Computed values

Within hybrid DFT (HSE06), Ba8 Ga8 O19 in C2/m, monoclinic is found to have a theoretical minimum direct band gap of 2.74 eV, a theoretical band gap with SOC of 2.51 eV, a theoretical density of 6.25 g/cc and a signed distance to the hull of all other phases (positive above) of 136 meV per atom. zincospiroffite (Zn2Te3O8) was studied in hybrid DFT (HSE06), where its theoretical minimum direct band gap equals 4.75 eV. Within hybrid DFT (HSE06), AgCd2GaTe2S2 in Cm is found to have a theoretical minimum direct band gap of 0.48 eV and a theoretical band gap with SOC of 0.43 eV. Within hybrid DFT (HSE06), Ge2 Hg3 K2 S8 in Aea2, orthorhombic is found to have a theoretical minimum direct band gap of 3.15 eV. Ca1 H4 Rb2 in I4/mmm, tetragonal was studied in DFT (r2SCAN), where its theoretical minimum direct band gap equals 3.78 eV. ordered Hg0.25Zn0.75Se in Pmn2_1, orthorhombic was studied in hybrid DFT (HSE06), where its theoretical minimum direct band gap equals 1.70 eV. Sc3In5O12 in Ia-3d was studied in hybrid DFT (HSE06), where its theoretical minimum direct band gap equals 3.30 eV. LaYO3 in Ibca was studied in hybrid DFT (HSE06), where its theoretical minimum direct band gap equals 4.99 eV and its theoretical band gap with SOC equals 4.80 eV. O6 Sb1 Sc1 Sr2 in P2_1/c, monoclinic was studied in hybrid DFT (HSE06), where its theoretical minimum direct band gap equals 5.71 eV and its theoretical band gap with SOC equals 5.71 eV. Within hybrid DFT (HSE06), As2 Cu1 Ga3 Te2 in P-4m2, tetragonal is found to have a theoretical minimum direct band gap of 0.86 eV. Within hybrid DFT (HSE06), O9 Pb3 Ti2 Zr1 in Pmm2, orthorhombic is found to have a theoretical minimum direct band gap of 3.62 eV. Al1 Cu1 Hg2 Te4 in Pmn2_1, orthorhombic was studied in hybrid DFT (HSE06), where its theoretical minimum direct band gap equals 0.95 eV and its theoretical band gap with SOC equals 0.71 eV. ordered In0.5Al0.5P in P-4m2, tetragonal was studied in hybrid DFT (HSE06), where its theoretical minimum direct band gap equals 2.48 eV, its theoretical band gap with SOC equals 2.21 eV, its theoretical density equals 3.69 g/cc and its signed distance to the hull of all other phases (positive above) equals 16 meV per atom. In the lab, In0.5Al0.5P (alloy, F-43m) shows a smallest direct gap of 2.69 eV (film, 5 K). Within hybrid DFT (HSE06), Ag1 Cu1 Hg1 Se4 Si1 in I-4, tetragonal is found to have a theoretical minimum direct band gap of 0.89 eV and a theoretical band gap with SOC of 0.81 eV. Within r²SCAN+U, Ca2 Cr1 O6 W1 in P2_1/c, monoclinic is found to have a theoretical minimum direct band gap of 1.09 eV and a theoretical band gap with SOC of 0.90 eV. Within hybrid DFT (HSE06), Cu1 In1 S4 Si1 in I-4, tetragonal is found to have a theoretical minimum direct band gap of 2.84 eV and a theoretical band gap with SOC of 2.81 eV. Al1 Lu3 O6 in R-3, rhombohedral was studied in hybrid DFT (HSE06), where its theoretical minimum direct band gap equals 6.26 eV, its theoretical band gap with SOC equals 6.07 eV, its theoretical density equals 8.65 g/cc and its signed distance to the hull of all other phases (positive above) equals 34 meV per atom. Within hybrid DFT (HSE06), Cu1 Hg2 In1 S4 in I-4, tetragonal is found to have a theoretical minimum direct band gap of 0.67 eV and a theoretical band gap with SOC of 0.65 eV. Ga2MoO6 in P42/mnm was studied in hybrid DFT (HSE06), where its theoretical minimum direct band gap equals 2.00 eV. chalcopyrite CGSe was studied in hybrid DFT (HSE06), where its theoretical minimum direct band gap equals 1.39 eV and its theoretical band gap with SOC equals 1.33 eV. Experimentally, it has a band gap of 1.7 eV (chalcopyrite, 298 K) and a band gap of 1.67 eV (chalcopyrite). barium chromate(V) in R-3m, rhombohedral was studied in DFT (r2SCAN), where its theoretical minimum direct band gap equals 0.17 eV and its theoretical band gap with SOC equals 0.17 eV. Within hybrid DFT (HSE06), CsCd4As3 in P4/mmm is found to have a theoretical minimum direct band gap of 0.83 eV. Cu2 Ga2 S1 Te3 in C2, monoclinic was studied in hybrid DFT (HSE06), where its theoretical minimum direct band gap equals 1.48 eV and its theoretical band gap with SOC equals 1.32 eV. Within hybrid DFT (HSE06), Cu1 P2 Se6 V1 in P1, triclinic is found to have a theoretical minimum direct band gap of 1.59 eV.